Computed values

hybrid DFT (HSE06) predicts that NaSb (space group P2₁/c) has a calculated band gap of 0.9 eV. In experiments on it, the band gap is 0.82 eV.
rVV10 predicts that YCl₃ (space group C2/m) has a calculated band gap of 4.3 eV.
hybrid DFT (HSE06) gives rhombohedral CsGeI₃ (on the r2SCAN+rVV10 structure) a calculated band gap of 1.1 eV. Measurements on CsGeI3 (R3m) find a band gap of 1.6 eV.
AM05 gives Ag₃CuS₂ (space group I4₁/amd) a calculated band gap of 0.1 eV. Experiment gives it a band gap of 1.05 eV (jalpaite, 298 K, direct).
PBE0 predicts that orthorhombic perovskite ScAlO₃ has a calculated band gap of 7.4 eV.
evGW0 gives rock-salt NaCl (space group Fm-3m) (on the r2SCAN structure) a calculated band gap of 9.0 eV. As measured, it has a band gap of 9.0 eV (approximate, optical absorption).
hybrid DFT (HSE06) predicts that orthoferrite TbFeO₃ (remark: 4f levels left out) has a calculated band gap of 3.6 eV.
hybrid DFT (HSE06) gives olivine-type BeAl₂O₄ a calculated band gap of 8.3 eV. In experiments on it, the band gap is 9.0 eV (chrysoberyl, single crystal).
G₀W₀@r²SCAN, plus r²SCAN's shift by spin-orbit coupling gives BaSnS₂ (space group P2₁/c) (on the r2SCAN+rVV10 structure) a calculated band gap of 2.8 eV. In the lab, BaSnS2 (P21/c) shows a band gap of 2.4 eV (monoclinic).
r²SCANh gives Na₂Ti₆O₁₃ (space group C2/m) a calculated band gap of 4.4 eV. Experiment gives Na2Ti6O13 (C2/m) a band gap of 3.5 eV (powder).
B3LYP gives K₃SmGa₃B₁₂S₁₂I (space group P6₃22) (on the r2SCAN structure) (remark: 4f levels left out) a calculated band gap of 3.9 eV. Measurements on it find an optical gap of 2.35 eV (diffuse reflectance).
DFT (PBEsol) predicts that CsLaP₄O₁₂ (space group P2₁) has a calculated band gap of 5.4 eV.
B3LYP predicts that C (space group Fd-3m) (on the r2SCAN structure) has a calculated band gap of 6.0 eV. In experiments on C (Fd-3m), the band gap is 5.5 eV (diamond).
G₀W₀@r²SCAN predicts that vacancy-ordered double perovskite Rb2TeBr6 (space group Fm-3m) (on the r2SCAN+rVV10 structure) has a calculated band gap of 3.3 eV. Measurements on Rb2TeBr6 (Fm-3m) find an optical gap of 2.07 eV (powder, UV-visible absorption edge).
B3LYP gives MgCr2O4 (space group Fd-3m) a calculated band gap of 4.9 eV. Experimentally, MgCr2O4 (Fd-3m) has a band gap of 3.1 eV (nanostructure).
hybrid DFT (HSE06) gives Dy₂O₃ (space group Ia-3) (on the r2SCAN structure) (remark: 4f levels left out) a calculated band gap of 5.5 eV. In the lab, Dy2O3 (Ia-3) shows a band gap of 4.9 eV.
G₀W₀@r²SCAN, plus r²SCAN's shift by spin-orbit coupling gives Rh2O3 (space group R-3c) (on the r2SCAN structure) a calculated band gap of 1.6 eV. Measurements on it find a band gap of 1.4 eV (I).
r²SCAN0 gives tetragonal BaO₂ a calculated band gap of 4.7 eV.
HSEsol predicts that Li₂In₂SiS₆ (space group Cc) has a calculated band gap of 3.2 eV. Measurements on it find a band gap of 3.61 eV (powder).
hybrid DFT (HSE06) predicts that Cd4As2I3 (space group Pa-3) (on the r2SCAN+rVV10 structure) has a calculated band gap of 2.2 eV.
hybrid DFT (HSE06) gives rock-salt RbCl (space group Fm-3m) a calculated band gap of 6.2 eV. When it is measured, the band gap is 8.2 eV (NaCl type).
AM05 gives rock-salt CaS (space group Fm-3m) a calculated band gap of 2.2 eV. In the lab, CaS (Fm-3m) shows a band gap of 4.41 eV.
DD-r²SCANH with spin-orbit coupling predicts that BaHgSe₂ (space group Pmc2₁) (on the r2SCAN+rVV10 structure) has a calculated band gap of 1.7 eV. Experimentally, it has a band gap of 1.56 eV (optical diffuse reflectance spectroscopy).
LAK gives skutterudite CoP₃ a calculated band gap of 0.0 eV. Measurements on CoP3 (Im-3) find a band gap of 0.43 eV (skutterudite, 298 K).